How well do first-principles methods describe C10H6N2S2 (C2/c)?

Volume
- calculated, r2SCAN+rVV10: 10.79 Å³/atom
- measured: 11.16 Å³/atom (150 K, diffraction)